Simulation summary

compound & symmetry & case & method & remark & result & experiment \\
\hline
trigonal InScO3 & P3m1, No. 156 & 1/1 superlattice & DFT (PBEsol) & - & formation enthalpy -2.5 eV per atom & - \\
NaBiTeSe & P3m1 & 1 + 1 superlattice & hybrid DFT (HSE06) & - & calculated bandgap energy 1.6 eV & - \\
Cu2OSe & C2 & - & MACE-MPA-0 (machine-learned potential) & doubtful & atomic volume 15 A^3/atom & - \\
Hf3Ta3Ti2 & Pmma & 2 + 2 superlattice & DFT (PBE) & - & calculated bandgap energy 0.0 eV & - \\
Sb2TaNbC4 & P3m1 & 1 + 1 superlattice & PBE+D3(BJ) & - & atomic volume 18 A^3/atom & - \\
InSe & - & freestanding sheet, 180°-twisted bilayer, Se-on-Se stacking & hybrid DFT (HSE06) & - & valence band maximum below the vacuum level 6.2 eV & - \\
trigonal Nb2TiTaC2 & P3m1, No. 156 & 2/2 superlattice & PET-OMat-S (machine-learned potential) & - & formation enthalpy -0.6 eV per atom & - \\
orthorhombic Ga3In3P2As2Sb2 & Pmn21, No. 31 & 2/2 superlattice & DFT (r2SCAN) & - & mass density 5.255 g/cc; mean nearest-neighbour distance 2.511 Å; lattice constant a 4.220 Å; lattice constant b 8.463 Å; c lattice constant 17.86 Å; mean bond length at the In site for 4-fold coordination 2.665 Å & - \\
HfZr2MoN4 & Cm & - & DFT-LDA & - & density of states within about 0.4 eV of the Fermi energy 0.485 states/eV per atom & - \\
orthorhombic SnZrSe4 & Cmmm, No. 65 & - & SCAN & doubtful: it includes the strain energy of another functional's geometry & formation enthalpy -0.8 eV per atom & - \\
TiWAl2Co2 & Imm2 & 1 + 1 superlattice & DFT (PBE) & - & mean bond length at the Al site for 6-fold coordination 2.427 Å & - \\
TiVMo2N4 & P-6m2 & 2 + 2 superlattice & PET-OMat-S (machine-learned potential) & - & atomic volume 10 A^3/atom & - \\
NbMoAs2 & P21/m & - & DFT (PBE) & - & formation enthalpy -0.4 eV per atom & - \\
MgSiS3 & - & sheet, two layers, turned 180°, S over S & DFT-LDA & - & calculated bandgap energy 0.0 eV & - \\
In2GaSe4 & - & sheet, two layers, turned 180°, Se over In & rev-vdW-DF2 & doubtful & work function Φ 4.4 eV & - \\
PdAs2 & C2/c & - & DFT (PBEsol) & - & θD from elastic constants 300.1 K & - \\
orthorhombic Fe4AlZr & Pmma, No. 51 & 2/2 superlattice & DFT (PBE) & - & magnetic moment per atom 1.1 μB/atom & - \\
Pb4SSe3 & Pmm2 & - & rev-vdW-DF2 & - & atomic volume 29 A^3/atom & - \\
tetragonal NiCoLaGe2 & P4/mmm, No. 123 & 2/2 superlattice & vdW-DF-C09 & - & formation enthalpy -0.6 eV per atom & - \\
orthorhombic Rh2SiGe & Pmc21, No. 26 & 1/1 superlattice & SevenNet-0 (machine-learned potential) & - & θD from elastic constants 301.5 K & - \\
chalcopyrite GaAgSe2 & I-42d, No. 122 & - & r²SCAN+D3(BJ) & - & atomic volume 24 A^3/atom & volume 24.26 Å³/atom (diffraction) \\
orthorhombic SnIn3Pd2Au2 & Pmm2, No. 25 & - & DFT (PBEsol) & - & density of states within about 0.4 eV of the Fermi energy 0.370 states/eV per atom & - \\
HgPbTe2 & - & freestanding sheet & r²SCAN+D3(BJ) & - & formation enthalpy -0.1 eV per atom & - \\
Cd2Pb2SSeTe2 & Pm & 1 + 1 superlattice & MACE-MPA-0 (machine-learned potential) & - & bulk modulus B0 14 GPa & - \\